Calculated properties

According to r2SCAN, MgLaZn in P-62m, no. 189 has a volume of 25.3 Å³ per atom.

According to TM, ScAgCd2 in Fm-3m, no. 225 has a volume of 19.3 Å³ per atom.

According to MACE-MPA-0 (machine-learned potential), Sr2LaTaO6 in R-3, no. 148 has a volume of 15.6 Å³ per atom.

At the PBEsol level, Nb5Cr in Cmmm (at 15 GPa) shows a volume of 15.4 Å³ per atom.

According to mBEEF, BaRuAs in P4/nmm, no. 129 has a volume of 29.0 Å³ per atom.

According to r²SCAN+rVV10+SOC, CdPb3S3Se in R3m, no. 160 has a volume of 25.1 Å³ per atom.

According to MACE-MPA-0 (machine-learned potential), TiRu2 in Cmcm, no. 63 has a volume of 14.2 Å³ per atom.

According to rev-vdW-DF2, Sn3Pb6Si in R3m, no. 160 has a volume of 39.6 Å³ per atom.

According to r2SCAN, Zr2PdSb3 in P-4m2 (+3% biaxial strain in the (001) plane) has a volume of 23.3 Å³ per atom.

At the r²SCAN+D3(BJ)-ATM level, Rb2Cu2SSe in Amm2 shows a volume of 30.7 Å³ per atom.

Experimentally, CN6O (Pnma) at ambient pressure has a volume of 13.58 Å³/atom (150 K, diffraction). According to HSE06+D3(BJ), CN6O in Pnma (at 4 GPa) has a volume of 11.1 Å³ per atom.

At the PBEsol level, Mg4LaY in F-43m, no. 216 shows a volume of 26.3 Å³ per atom.

At the MACE-MPA-0 (machine-learned potential) level, Mg2Zn2OTe3 in Cm, no. 8 shows a volume of 25.5 Å³ per atom.

At the HSE06 level, Sc2AgGa3 in Pmm2, no. 25 (at 12 GPa) shows a volume of 16.3 Å³ per atom.

At the vdW-DF3-opt2 level, BaInAl in I4/mmm, no. 139 shows a volume of 31.0 Å³ per atom.

According to LDA, Cu2AuIn2 in P3m1, no. 156 has a volume of 17.2 Å³ per atom.

According to HSE06, Cd2Zn3SSe4 in R3m, no. 160 has a volume of 24.7 Å³ per atom.

According to SevenNet-l3i5 (machine-learned potential), VRuCoSi3 in R3m has a volume of 14.0 Å³ per atom.

According to rVV10, GaSb3Se4Te2 in R3m, no. 160 (biaxial ε∥ = +0.8%, (0001) plane) has a volume of 28.8 Å³ per atom.

At the vdW-DF2 level, Ba3Lu2S6 in I4/mmm shows a volume of 31.6 Å³ per atom.

At the PET-MAD-S 1.6 (machine-learned potential) level, BaCu2SiS3Se in P1, no. 1 shows a volume of 23.0 Å³ per atom.

At the rVV10 level, HfSnPtSe6 in R3, no. 146 (biaxial ε∥ = -1.2%, (0001) plane) shows a volume of 25.2 Å³ per atom.

According to PBEsol, AgPbAsO4 in P-1, no. 2 has a volume of 15.3 Å³ per atom.

According to SevenNet-l3i5 (machine-learned potential), CaIr3B in Pm-3m, no. 221 has a volume of 15.2 Å³ per atom.